| formula | symmetry | system | theory | remark | result | measured |
|---|---|---|---|---|---|---|
| orthorhombic Ag2Te | Cmcm, No. 63 | - | PET-OMAD-S (machine-learned potential) | - | VRH shear modulus G 9.68 GPa; Hill Young's modulus EH 25.96 GPa; νH 0.341; longitudinal sound speed in the polycrystalline material 2.295 km/s; polycrystalline transverse sound velocity 1.128 km/s; elastic Debye temperature θD 129.0 K | Ag2Te (α, monoclinic, P21/c): Debye temperature = 150 K (80 K) |
| rhombohedral IrCo4Rh2 | R3m, No. 160 | - | MACE-MPA-0 (machine-learned potential) | - | frequency of the lowest Γ-point optical mode (negative values denote imaginary frequencies) 54.75 1/cm | - |
| KLuS2 | R-3m | - | LDA | - | directional harmonic mean hole mass ⟨1/mh*⟩⁻¹ 0.461 mₑ | - |
| triclinic Pb5GeO8 | P-1, No. 2 | +1% (001) biaxial strain | rev-vdW-DF2 | - | total energy per atom referenced to zero strain 1.138 meV/atom; avg. in-plane stress (+ = tension) 1.225 GPa | - |
| CdV2Se4 | C2/m | - | PBEsol | - | ΔHf -0.64 eV atom⁻¹ | - |
| tetragonal Sc3Cu4 | I4/mmm, No. 139 | - | HSE06 | - | theoretical bandgap energy 0.00 eV | - |
| Co2NiGa | P4/mmm | - | r2SCAN | - | density of states N(E) averaged over approximately EF ± 0.2 eV 0.728 states/eV per atom; average Fermi velocity 2.383 10⁵ m/s; spin polarization near the Fermi level -55.94 %; maximum site-projected spin moment 1.717 μB | - |
| cubic Mg6SnO8 | Fm-3m, No. 225 | - | LAK | - | electron effective mass m* 0.36 mₑ | - |
| hexagonal YZnAl | P63/mmc, No. 194 | - | r2SCAN | - | density of states N(E) averaged over approximately EF ± 0.4 eV 0.524 states/eV per atom | - |
| tetragonal Y2Sc3GaN6 | P4mm, No. 99 | P = 5 GPa | HSE06 | - | theoretical lowest direct bandgap 1.208 eV | - |
| α-USrO4 | - | - | mBEEF | - | theoretical bandgap energy 2.18 eV | - |
| rhombohedral Cs4BeAs2 | R-3m, No. 166 | - | WC | doubtful: it includes the strain energy of another functional's geometry | ΔHf -0.42 eV atom⁻¹ | - |
| PtZr3S6Se2 | R-3m | - | r2SCAN | - | second-order elastic constant C13 22.76 GPa; second-order elastic constant C33 82.21 GPa; second-order elastic constant C44 20.83 GPa; νH 0.258; longitudinal sound speed in the polycrystalline material 3.977 km/s; polycrystalline transverse sound velocity 2.273 km/s | - |
| tetragonal NbRu4Al3 | I41/amd, No. 141 | - | r2SCAN-L | - | density of states N(E) averaged over approximately EF ± 0.4 eV 0.561 states/eV per atom | - |
| VMnCo4Ga2 | R3m | R3m order with 75% unlike pairs | PBEsol | - | density of states N(E) averaged over approximately EF ± 0.4 eV 0.629 states/eV per atom; spin polarization near the Fermi level 47.31 %; maximum site-projected spin moment 2.899 μB; total energy with respect to the R-3m configuration with 100% unlike-atom pairs 28.55 meV/atom | - |
| tetragonal LaYO2Te | I4mm, No. 107 | - | PBEsol | - | ΔHf -3.02 eV atom⁻¹ | - |
| trigonal NaMgSbCl6 | P312, No. 149 | - | BLYP | without LO-TO splitting | top zone-centre optical mode 276 1/cm | - |
| Sr2SnTe3 | P-3m1 | on the lattice of Ca2SnTe3 | PBEsol | - | second-order elastic constant C33 77.81 GPa; second-order elastic constant C44 50.19 GPa; νH 0.300; longitudinal sound speed in the polycrystalline material 3.941 km/s; polycrystalline transverse sound velocity 2.105 km/s; elastic Debye temperature θD 221.8 K | - |
| tetragonal CaCoGa6 | P4/mmm, No. 123 | - | r2SCAN | - | density of states N(E) averaged over approximately EF ± 0.2 eV 0.366 states/eV per atom | - |
| monoclinic C12H8N4O2 | C2/m, No. 12 | - | rVV10 | - | volume per atom 9.4 Å³/atom | volume = 9.90 Å³/atom (173 K, diffraction) |
| triclinic C5H4P2O3Se2 | P-1, No. 2 | - | optB88-vdW | doubtful | electron effective mass m* 2.77 mₑ | - |
| monoclinic Mg2SO4 | P2/c, No. 13 | - | LDA+U | doubtful | electron effective mass m* 0.49 mₑ | - |
| monoclinic C6F4Br2 | P21/c, No. 14 | - | optB88-vdW | - | theoretical bandgap energy 3.21 eV | - |
| orthorhombic TiRhCoCu | Pmmm, No. 47 | - | LDA | - | total magnetic moment per atom 0.14 Bohr magnetons per atom | - |